DFT results

DFT (r2SCAN) run on RhSbTe in P213, no. 198 (remark: without LO-TO splitting) finished: highest zone-center phonon frequency = 217 cm⁻¹
DFT (r2SCAN) run on Hf3N4 in C2/m (remark: without LO-TO splitting) finished: highest zone-center phonon frequency = 769 cm⁻¹
DFT (r2SCAN) run on Bi2Al4O9 in Pbam, no. 55 (remark: without LO-TO splitting) finished: highest zone-center phonon frequency = 926 cm⁻¹ [experiment: highest zone-centre phonon = 922 cm⁻¹ (powder, FTIR absorption peak)]
r2SCAN+U run on ScGa2MoO6 in C2/c, no. 15 (remark: without LO-TO splitting) finished: highest zone-center phonon frequency = 737 cm⁻¹
DFT (r2SCAN) run on Sr4RhTi3O12 in C2/m (remark: has imaginary modes; without LO-TO splitting) finished: highest zone-center phonon frequency = 823 cm⁻¹
DFT (r2SCAN) run on Cu2ZnO3 in Pmmn, no. 59 (remark: without LO-TO splitting) finished: highest zone-center phonon frequency = 570 cm⁻¹
r2SCAN+U run on graftonite-type iron(II) phosphate (remark: without LO-TO splitting) finished: highest zone-center phonon frequency = 1147 cm⁻¹
DFT (r2SCAN) run on BaRh2O6 in P-31m, no. 162 (remark: without LO-TO splitting) finished: highest zone-center phonon frequency = 663 cm⁻¹